First-principles data

AuLuSe$_2$ (space group Pnma, #62) | HSE06 hybrid DFT | calculated E$_g$^dir 2.57 eV
BaCu2Se2 (space group I4/mmm) | HSE06 hybrid DFT | calculated E$_g$^dir 1.19 eV; vs lab value: BaCu2Se2 (Pnma): band gap = 1.63 eV (diffuse reflectance)
AuPd$_2$CsSe$_4$ (space group Cmmm, #65) | HSEsol | calculated E$_g$^dir 1.50 eV | calculated density 5.83 g/cc | energy above the convex hull of competing phases 27 meV atom⁻¹
Li5ReN4 (space group Pmmn) | GGA-PBE | calculated E$_g$^dir 2.96 eV
CsLiWO$_4$ (cesium lithium tungstate) (space group F-43m, #216) | HSE06 hybrid DFT | calculated E$_g$^dir 5.96 eV | calculated density 4.24 g/cc | energy above the convex hull of competing phases -31 meV atom⁻¹
ordered DyOI$_{0.5}$Br$_{0.5}$ (space group Pmma, #51) | GGA-PBE (remark: 4f levels left out) | calculated E$_g$^dir 0.65 eV
Cd$_3$K$_2$CsP$_3$ (space group P-62m, #189) | HSE06 hybrid DFT | calculated E$_g$^dir 0.97 eV
Be$_2$BaSi$_2$O$_7$ (space group Fmm2, #42) | HSE06 hybrid DFT | calculated E$_g$^dir 7.76 eV
MgCu$_2$O$_2$ (space group P4$_1$2$_1$2, #92) | HSE06 hybrid DFT | calculated E$_g$^dir 2.25 eV | calculated density 4.97 g/cc | energy above the convex hull of competing phases 68 meV atom⁻¹
BrCl$_2$I (space group Aem2, #39) | r2SCAN+D4 | calculated E$_g$^dir 1.10 eV
Th$_2$CaI$_6$ (space group P-3m1, #164) | HSE06 hybrid DFT | calculated E$_g$^dir 1.31 eV
Tb$_2$Ba$_3$O$_5$Cl$_2$ (space group I4/mmm, #139) | HSE06 hybrid DFT (remark: 4f levels left out) | calculated E$_g$^dir 4.98 eV